DFT results

Task: estimate the r2SCAN result for calcite-type NiCO$_3$ (+1% isotropic strain within the (0001) plane).
Answer: average volume per atom 9.0 Å3/atom
Measurements on unstrained NiCO3 (R-3c) find a volume of 8.98 Å³/atom (diffraction).

Q: What does PBEsol give for RhCo [R-3m]?
A: The average volume per atom is 12.2 Å3/atom.

Q: What does MACE-MPA-0 (machine-learned potential) give for Ni$_5$Au$_2$ [C2/m, #12]?
A: The average volume per atom is 12.9 Å3/atom.

Q: What does PBEsol give for AuBiNb$_2$O$_6$ [Pmm2, #25] (-4.5% isotropic strain within the (100) plane)?
A: The average volume per atom is 12.2 Å3/atom.

Task: estimate the r2SCAN result for Cs$_2$FCl [R$\bar{3}$m, #166] (-1.2% isotropic strain within the (0001) plane).
Answer: average volume per atom 33.7 Å3/atom

Task: estimate the LDA result for In2PAs [P3m1].
Answer: average volume per atom 26.1 Å3/atom

Q: What does r2SCAN give for ZrTi5N6 [C2/m] (-2% biaxial strain in the (001) plane)?
A: The average volume per atom is 9.7 Å3/atom.

Task: estimate the PBEsol result for Tl2Ga2SeTe3 [Fmm2] (-1.5% uniaxial strain along [100]).
Answer: average volume per atom 28.2 Å3/atom